{"compound": "monoclinic CdCu3O4", "space_group": "Pm", "system": "at 10 GPa", "method": "DFT (PBEsol)", "volume [Å³/atom]": 11.0}
{"compound": "monoclinic TaNb2CN2", "space_group": "C2/m", "system": "at 8 GPa", "method": "MACE-MPA-0 (machine-learned potential)", "volume [Å³/atom]": 10.9}
{"compound": "t-HfO2", "system": "at 10 GPa", "method": "MACE-MPA-0+D3(BJ) (machine-learned potential)", "volume [Å³/atom]": 10.5, "experiment": "HfO2 (P21/c) at ambient pressure: volume = 11.53 Å³/atom (diffraction)"}
{"compound": "monoclinic Li3CuB4C4", "space_group": "P2/m", "method": "DFT (PBE)", "volume [Å³/atom]": 8.1}
{"compound": "tetragonal ZnSnN2", "space_group": "P-4m2", "method": "DFT (PBE)", "volume [Å³/atom]": 13.9}
{"compound": "orthorhombic CdB4Ge", "space_group": "Pmmm", "method": "DFT (PBEsol)", "volume [Å³/atom]": 10.5}
{"compound": "HfSnO2", "space_group": "P321", "method": "CHGNet 0.3.0 (machine-learned potential)", "remark": "doubtful: it relaxed to a cell whose proportions differ from the given one's by over 8%", "volume [Å³/atom]": 20.9}
{"compound": "trigonal Hg2SSe", "space_group": "P3m1", "method": "DFT (PBEsol)", "volume [Å³/atom]": 27.3}
{"compound": "orthorhombic SnGe7", "space_group": "Pmm2", "method": "DFT (PBE)", "volume [Å³/atom]": 25.5}
{"compound": "cubic WO3", "space_group": "Pm-3m", "method": "DFT (PBE)", "volume [Å³/atom]": 14.0, "experiment": "WO3 (P21/c): volume = 13.24 Å³/atom (diffraction)"}
{"compound": "tetragonal Ge", "space_group": "I4/mmm", "method": "DFT (LDA)", "volume [Å³/atom]": 23.6, "experiment": "Ge (Fd-3m): volume = 22.64 Å³/atom (298 K, diffraction)"}
{"compound": "trigonal Sc4AlBN6", "space_group": "P3m1", "method": "DFT (PBEsol)", "volume [Å³/atom]": 12.3}